Computed values

Crystal; Symmetry; System; Functional; Result; measured
R-Nb2O5; C2/m; +2% uniaxial strain along [100], other dimensions held; PBE; hole mass (harmonic mean over directions) 1.985 m_e; -
zinc-blende ZnS; F-43m; -2.4% biaxial strain in the (001) plane; PET-OMat-S+D3(BJ) (machine-learned potential); volume 19 Å³/atom; unstrained ZnS (F-43m): volume 19.09 Å³/atom (diffraction)
monoclinic MgAu2SnSe4; No. 12; -; PET-OMAD-S (machine-learned potential); lowest optical phonon at the zone centre (negative if imaginary) 45.32 cm⁻¹; -
orthorhombic GaAlAs2; No. 31; fixed GaAlP2 cell; PBE; "shear modulus (Hill average) 41.85 GPa; Young's modulus (Hill average) 111.1 GPa; Poisson's ratio (Hill average) 0.327; longitudinal speed of sound in a polycrystal 5.765 km/s; transverse speed of sound in a polycrystal 2.922 km/s"; -
tetragonal InGa2P2As; No. 119; -; r2SCAN; volume 23 Å³/atom; -
rhombohedral TiVC2; No. 166; -; PBE; "density 5.324 g/cm³; mean distance to the nearest neighbour 2.112 Å; lattice constant a 3.001 Å; lattice constant c 14.74 Å; mean distance from the Ti site to its 6 nearest neighbours 2.148 Å"; -
tetragonal W3MoO12; No. 75; -; PET-MAD-S 1.6 (machine-learned potential); lowest optical phonon at the zone centre (negative if imaginary) -151.8 cm⁻¹; -
CdBi2; I4122; -; r2SCAN; "density 8.394 g/cm³; mean distance to the nearest neighbour 2.996 Å; lattice constant a 8.930 Å; lattice constant c 5.263 Å; mean distance from the Bi site to its 4 nearest neighbours 3.009 Å"; -
Fe5Co2Ni3; P4/mmm; -; PBE; volume 11 Å³/atom; -
cubic Na3SbSe4; I-43m; -1.2% biaxial strain in the (001) plane; MS2; theoretical smallest direct gap 1.358 eV; -
monoclinic W3Mo2; No. 12; (001) in-plane biaxial strain of +0.8%; PET-OMat-S (machine-learned potential); "energy relative to the unstrained cell 3.139 meV/atom; mean in-plane stress, positive in tension 3.891 GPa"; -
cubic TiS2; No. 205; -; r2SCAN+rVV10; density of states within about 0.4 eV of the Fermi level 0.410 states/eV per atom; -